Calculated properties

With PBEsol, we obtain for WC-type NbN (+1% (11$\bar{2}$0) biaxial strain) a density of states within about 0.2 eV of the Fermi level of 0.111 states/eV per atom, a Drude plasma energy (mean over directions) of 1.600 eV, a resistivity times mean free path, ρλ (mean over directions) of 62.17 10⁻¹⁶ Ω m², an energy relative to the unstrained cell of 4.879 meV/atom and a mean in-plane stress, positive in tension of 7.230 GPa. When NbN (Fm-3m) is measured, the plasma energy is 9.15 eV (film, Drude-Lorentz fit to a published dielectric function).

With PBE, we obtain for Ga (Cmce) (at 20 GPa) a density of states within about 0.2 eV of the Fermi level of 0.143 states/eV per atom.

With r²SCAN, we obtain for hexagonal TiWN$_{2}$ (P$\bar{6}$m2, hexagonal) (in the HfWN$_{2}$ lattice) a density of states within about 0.2 eV of the Fermi level of 0.090 states/eV per atom.

With PBE, we obtain for hexagonal NbTaCo$_{6}$ (P$\bar{6}$m2, hexagonal) a density of states within about 0.2 eV of the Fermi level of 0.997 states/eV per atom.